First-principles data

With optB86b-vdW, we obtain for BaNi3O4 [Cmmm] (at the lattice parameters of BaCu3O4) a density of states within about 0.2 eV of the Fermi energy of 0.549 states/eV per atom, a spin polarization ratio near the Fermi energy of -76.97 % and a largest atomic spin magnetic moment of 1.009 μ_B. With HSE, we obtain for MnZnSi [I4/mmm] a density of states within about 0.2 eV of the Fermi energy of 0.401 states/eV per atom, a spin polarization ratio near the Fermi energy of -34.45 % and a largest atomic spin magnetic moment of 3.879 μ_B. Calculations on Co3NiGeSi3 [R3] with PET-OMat-S (machine-learned potential) yield a C44 of 82.50 GPa, a ν_H of 0.297, a polycrystalline longitudinal sound velocity of 6.576 km/s, an aggregate shear-wave velocity V_S of 3.535 km/s and a Debye temperature from elastic wave velocities of 522.6 K. Calculations on Sc2Ru4ZnGa [P4/mmm] with optB88-vdW (remark: doubtful: it includes the strain energy of another functional's geometry) yield an E_f of -0.33 eV atom⁻¹. Calculations on CsKBrI [R3m] (+2% strain along [0001], no Poisson relaxation) with MS2 yield a strain energy E_s of 0.884 meV/atom and a stress along the uniaxial loading direction (positive for tension) of 0.349 GPa. Calculations on H [Pa-3] with SCAN+rVV10 (remark: doubtful: the pseudopotential, basis or grid may have caused an error) yield a volume per atom of 9.9 Å3/atom. Calculations on B2 RuSi with SCAN yield a computed energy gap of 0.00 eV. In the lab, RuSi (P213) shows a band gap of 0.31 eV (activated resistivity). Calculations on Nb2MoAl [Ama2] (on the lattice of W2MoAl) with r2SCAN+SOC yield a density of states within about 0.2 eV of the Fermi energy of 1.038 states/eV per atom.